crystal & symmetry & system & theory & remark & result & expt. \\
\hline
La2Co2PbSi & P4mm & on the lattice of La2Co2GeSi & PBEsol+DMFT & - & largest long-lived d-shell local moment in the paramagnetic state 0.370 μB; maximum instantaneous local moment of a d shell 1.437 μB; quasiparticle mass renormalization 1.581 & - \\
Li$_2$Al$_2$SiGe & P$\bar{4}$m2, no. 115 & - & GGA-PBEsol & - & B$_0$ 63 GPa & - \\
indium monosulfide & R3m, no. 160 & - & DFT-LDA & - & calculated minimum direct band gap 0.587 eV & InS (Pnnm): smallest direct gap = 2.44 eV (single crystal, 300 K, optical measurements) \\
TaW$_5$Ti$_2$ intermetallic & I4/mmm, no. 139 & - & EAM (force field) & - & G$_H$ 111.6 GPa; modulus of elasticity (Hill average) 287.8 GPa; C$_{11}$ 340.0 GPa; C$_{12}$ 170.3 GPa; C$_{13}$ 168.0 GPa; C$_{33}$ 360.5 GPa & - \\
NaSrSCl & R3m, no. 160 & - & DFT-LDA & doubtful: it includes the strain energy of another functional's geometry & formation energy per atom -2.03 eV/atom & - \\
VNO & I4$_1$md, no. 109 & - & r²SCAN & - & cell volume per atom 10.8 Å^3/atom & - \\
PdSnSe4 & C2/m & - & vdW-DF2 & - & frequency of the lowest Γ-point optical mode (negative values denote imaginary frequencies) 72.14 cm⁻¹ & - \\
hafnium zirconium tungsten nitride Hf$_2$ZrWN$_4$ & Pmm2, no. 25 & - & GGA-PBEsol & without LO-TO splitting & highest Γ-point phonon frequency 667 cm⁻¹ & - \\
potassium tellurate & I$\bar{4}$2m, no. 121 & - & SevenNet-0+D3(BJ) (machine-learned potential) & - & C$_{44}$ 3.05 GPa; polycrystalline Poisson's ratio ν (Hill average) 0.418; polycrystalline longitudinal sound velocity 3.099 km s⁻¹; polycrystalline shear wave velocity 1.161 km s⁻¹; Debye temperature Θ$_D$ from the average sound velocity 132.3 K & - \\
BaSiN$_2$ & I$\bar{4}$2d, no. 122 & - & r²SCAN & - & static dielectric constant κ 24.1 & - \\
half-Heusler MnCoTe & - & +3% axial strain in the [111] direction & TPSS & - & magnetic moment 1.33 Bohr magnetons per atom & - \\
Ti$_3$NbC$_3$N & Amm2, no. 38 & - & AM05 & - & electronic density of states near the Fermi level (within about 0.2 eV) 0.325 states/eV per atom & - \\
indium aluminum nitride InAl$_4$N$_5$ & R$\bar{3}$m, no. 166 & - & GGA-PBEsol & - & static dielectric constant κ 22.6 & - \\
Ag$_2$Ga$_2$GeO$_6$ & C2/m, no. 12 & pressure: 3 GPa & r²SCAN & - & cell volume per atom 12.3 Å^3/atom & - \\
Ni$_3$In intermetallic & I4/mmm, no. 139 & - & r²SCAN & - & electronic density of states near the Fermi level (within about 0.2 eV) 1.384 states/eV per atom; ⟨v$_F$⟩ 1.859 10⁵ m/s; direction-averaged ω$_p$ 4.300 eV; intraband plasma energy for polarisation parallel to the basal plane 3.868 eV; c-axis unscreened plasma energy 5.053 eV; ρ$_{0λ}$ averaged over transport directions 9.564 10⁻¹⁶ Ω m² & - \\
NaYSeTe & I212121 & +0.8% biaxial strain in the (001) plane & r²SCAN & - & frequency of the lowest Γ-point optical mode (negative values denote imaginary frequencies) 59.30 cm⁻¹; average electronic part of the relative permittivity 5.081; orientationally averaged refractive index in the long-wavelength limit 2.254 & - \\